First-principles data

* gamma′-AlNi3: r2SCAN+rVV10 net magnetization 0.22 μ_B/atom; vs expt.: saturation moment per atom = 0.0575 μB (L12)
* hcp Cd (P63/mmc): SCAN, Reuss's bound, as under hydrostatic pressure bulk modulus 43 GPa; vs expt.: bulk modulus = 42 GPa (powder, high-pressure X-ray diffraction to 174 GPa)